* MgS [R3m]: vdW-DF-cx mean atomic volume 23.4 Å³ per atom [experimental value: MgS (Fm-3m): volume 17.61 Å³/atom (diffraction)]
* TaNbMo2 [P4/mmm]: PBEsol mean atomic volume 16.3 Å³ per atom
* NiSn2 [Pnnm, orthorhombic]: PBEsol mean atomic volume 20.5 Å³ per atom
* S3Sc2Y [P-3m1, trigonal]: HSE06 mean atomic volume 18.5 Å³ per atom
* SrCa3Hg8 [Cm]: PET-OMAD-S (machine-learned potential) mean atomic volume 25.1 Å³ per atom
* H6IrKNaRb [F-43m, cubic]: PET-OMat-S+D3(BJ) (machine-learned potential) mean atomic volume 14.2 Å³ per atom
* Ge4Si3Sn [R3m, rhombohedral]: BLYP mean atomic volume 25.4 Å³ per atom
* Al5N2P2Sb [Cm, monoclinic]: r²SCAN mean atomic volume 16.8 Å³ per atom